Computed values

With r²SCAN, we obtain for Ca3 Cd1 O4 in Cmmm, orthorhombic a bulk modulus B of 123 GPa. With r²SCAN, we obtain for Cu3 Se4 Ti1 in P-43m, cubic a bulk modulus B of 32 GPa. With r²SCAN, we obtain for EuZnSi in P63/mmc a bulk modulus B of 60 GPa. With r²SCAN, we obtain for Ga1 Y1 Zr1 in I4/mmm, tetragonal a bulk modulus B of 78 GPa. With r²SCAN, we obtain for Al2 O3 in R-3, rhombohedral a bulk modulus B of 237 GPa. Experiment gives Al2 O3 (phase not stated) a bulk modulus of 255.07 GPa (298 K, adiabatic). With r²SCAN, we obtain for K1 Sb1 Sn1 in P6₃mc, hexagonal a bulk modulus B of 24 GPa. Calculations on chalcopyrite MgGeAs₂ with r2SCAN+rVV10 yield a bulk modulus B of 61 GPa. Calculations on C3 N8 O6 in P2₁2₁2, orthorhombic with r2SCAN+D4 yield a bulk modulus B of 12 GPa. Calculations on Cs3HSe2O8 in C2/m with r²SCAN yield a bulk modulus B of 22 GPa. Calculations on Fe2 Ga3 Mn4 in I4/mmm, tetragonal with r²SCAN yield a bulk modulus B of 103 GPa. With r2SCAN+U, we obtain for Al1 O3 V1 in R-3, rhombohedral a bulk modulus B of 239 GPa. With r²SCAN, we obtain for Al5 Mn6 Ti1 in Immm, orthorhombic a bulk modulus B of 94 GPa. Calculations on SbB3O6 in C2 with r²SCAN yield a bulk modulus B of 59 GPa. With r2SCAN+U, we obtain for delafossite AgFeO2 in R-3m a bulk modulus B of 149 GPa. Calculations on B4 Ir5 La2 in Fmmm, orthorhombic with r²SCAN yield a bulk modulus B of 218 GPa. Calculations on Cu1 Ni4 Sc1 in F-43m, cubic with r²SCAN yield a bulk modulus B of 158 GPa. With r²SCAN, we obtain for Al1 La1 Pd2 Zn1 in P4/nmm, tetragonal a bulk modulus B of 99 GPa. With r²SCAN, we obtain for Pr2 Se8 Si2 Sn1 in Cc, monoclinic a bulk modulus B of 33 GPa. Calculations on InSb2Se3 in P-1 with r2SCAN+rVV10 yield a bulk modulus B of 34 GPa. Calculations on Rb2Th2Te5 in Cmce with r2SCAN+rVV10 yield a bulk modulus B of 32 GPa. With r²SCAN, we obtain for TlAlO2 in Fd-3m a bulk modulus B of 107 GPa. With r²SCAN, we obtain for Ir2 Li1 O6 in P4₂/mnm, tetragonal a bulk modulus B of 186 GPa. With r²SCAN, we obtain for Hf1 Si1 V1 in P4/nmm, tetragonal a bulk modulus B of 172 GPa. With r2SCAN+U, we obtain for Co3 Cu3 O12 Te2 in R-3, rhombohedral a bulk modulus B of 163 GPa. Calculations on Al1 In1 Sr1 in C2/m, monoclinic with r²SCAN yield a bulk modulus B of 44 GPa. With r²SCAN, we obtain for Hf1 Mo1 V1 in Imma, orthorhombic a bulk modulus B of 184 GPa. Calculations on Gd1 In1 Zn1 in P6₃/mmc, hexagonal with r²SCAN yield a bulk modulus B of 68 GPa. With r2SCAN+rVV10, we obtain for K2WSe4 in Pnma a bulk modulus B of 19 GPa. With r²SCAN, we obtain for As3 In1 Rh4 in Imm2, orthorhombic a bulk modulus B of 171 GPa. Calculations on Al1 As1 Se1 Zn1 in Pmm2, orthorhombic with r²SCAN yield a bulk modulus B of 68 GPa. With r2SCAN+rVV10, we obtain for BaPbMnS4 in Fdd2 a bulk modulus B of 36 GPa. Calculations on A-site-ordered perovskite LaCu₃Fe₄O₁₂ with r2SCAN+U yield a bulk modulus B of 205 GPa. Experimentally, it has a bulk modulus of 133 GPa (volume against hydrostatic pressure).